r²SCAN run on manganese iron nitride Mn4Fe4N [No. 139] finished: net spin moment = 0.00 μ_B/atom
r²SCAN run on Ta2Si [P4/nmm] finished: cell volume per atom = 16.4 Å³/atom
r²SCAN run on CsTlHfF6 [P-3] finished: net spin moment = 0.00 μ_B/atom
r²SCAN run on Mn-Rh compound Mn7Rh3 [No. 38] finished: maximum on-site magnetic moment = 3.86 μ_B, Js = 0.35 T, Fermi-level spin polarization magnitude = 10 %, lowest energy among non-FM spin configurations, referenced to FM = -291 meV per magnetic atom
HSE run on CsCl-type rubidium chloride finished: computed smallest direct band-gap energy Eg,dir = 6.29 eV, mass density = 3.21 g/cm^3, energy relative to the most stable decomposition products = 56 meV per atom [lab value: RbCl (Fm-3m): band gap 8.29 eV; RbCl (rock salt, Fm-3m): density 2.818 g/cm³ (298 K, X-ray density)]
r²SCAN+rVV10 run on strontium zinc nitride SrZn2N2 [No. 164] finished: mass density = 6.17 g/cm^3, energy relative to the most stable decomposition products = -42 meV per atom, cohesive energy = 3.47 eV per atom
optB86b-vdW run on InIBr2 [C2/m] finished: mass density = 4.19 g/cm^3, energy relative to the most stable decomposition products = 78 meV per atom
HSE run on cesium silver tantalum sulfide Cs2AgTaS4 [No. 22] finished: computed smallest direct band-gap energy Eg,dir = 3.51 eV
r²SCAN run on indium nitride InN3 [No. 166] finished: cell volume per atom = 20.4 Å³/atom
r²SCAN+rVV10 run on rubidium manganese zinc arsenide RbMn2Zn2As3 [No. 99] finished: cell volume per atom = 22.1 Å³/atom
r²SCAN+rVV10 run on alpha-gallium arsenate finished: compression modulus = 40 GPa
GGA-PBE run on HfTe2O6 [No. 14] finished: mass density = 4.52 g/cm^3, energy relative to the most stable decomposition products = 16 meV per atom, cohesive energy = 5.15 eV per atom
r²SCAN run on calcium nickel germanide CaNiGe [No. 129] finished: mass density = 4.98 g/cm^3, energy relative to the most stable decomposition products = 21 meV per atom, cohesive energy = 4.10 eV per atom, DOS at the Fermi level = 0.69 per eV per atom
r²SCAN+rVV10 run on potassium beryllium tin telluride K2BeSnTe4 [No. 121] finished: net spin moment = 0.00 μ_B/atom
PBEsol+DMFT at 600 K, paramagnetic run on actinium nickel manganese oxide Ac4NiMn3O12 [No. 148], double counting: following, kelvin: 600 (remark: probably too wide) finished: band gap of the paramagnetic state from DMFT = 2.1 eV
DD-r²SCANH run on Al2Si2O5F4 [No. 8] finished: computed band-gap energy = 11.58 eV
r²SCAN run on Mn-Rh compound Mn3Rh [No. 20] finished: cell volume per atom = 14.1 Å³/atom
r²SCAN+rVV10 run on rubidium sodium hafnium telluride RbNaHfTe3 [No. 15] finished: cell volume per atom = 36.6 Å³/atom
r²SCAN run on Nb3Ni7B2 [R-3m] finished: ΔEf = -0.29 eV per atom
r²SCAN+rVV10 run on rhombohedral chromium tribromide finished: cell volume per atom = 26.5 Å³/atom [lab value: volume 25.74 Å³/atom (diffraction)]
HSE run on lithium lutetium gold oxide Li15Lu16AuO32 [No. 1] finished: ΔEf = -2.96 eV per atom
r²SCAN run on iron nickel boride FeNiB2 [No. 109] finished: mass density = 7.05 g/cm^3, energy relative to the most stable decomposition products = 9 meV per atom, cohesive energy = 5.68 eV per atom, DOS at the Fermi level = 0.40 per eV per atom
r²SCAN with independent particles and G0W0's gap run on Rb2Li2SnO4 [P-1], gap: G0W0, wavelength: 589, thickness: 500 finished: spread in the absorption edge across light polarizations = 0.26 eV, absorption coefficient at 589 nm = 0.00 per μm, ε∞ (IPA) = 2.72, Abbe number = 46.1
GGA-PBE run on manganese(II) chloride [No. 166] finished: mass density = 2.61 g/cm^3, energy relative to the most stable decomposition products = -205 meV per atom, cohesive energy = 3.37 eV per atom [lab value: density 2.977 g/cm³ (scacchite, given as specific gravity), cohesive energy 240.4 kcal/mol, or 3.475 eV per atom]
r²SCAN run on Mn4Al [P41212] finished: mass density = 5.99 g/cm^3, cohesive energy = 3.45 eV per atom, DOS at the Fermi level = 0.52 per eV per atom
r²SCAN run on CaLaNi2C4 [Amm2] finished: compression modulus = 127 GPa
r²SCAN run on hafnium oxide [No. 139] finished: cell volume per atom = 21.6 Å³/atom [lab value: HfO2 (P21/c): volume 11.53 Å³/atom (diffraction)]
GGA-PBE run on magnesium vanadium hydride MgV2H7 [No. 166] finished: net spin moment = 0.00 μ_B/atom
r²SCAN run on ReNCl2F3 [P-1] finished: net spin moment = 0.00 μ_B/atom
r²SCAN run on magnesium zirconium nitride MgZrN2 [No. 141] finished: G = 142 GPa, Young's modulus of elasticity = 345 GPa
r²SCAN run on Th3Sn2N [P4/mbm] finished: compression modulus = 98 GPa
r²SCAN run on tin tungsten oxide Sn2WO5 [No. 12] finished: ΔEf = -1.79 eV per atom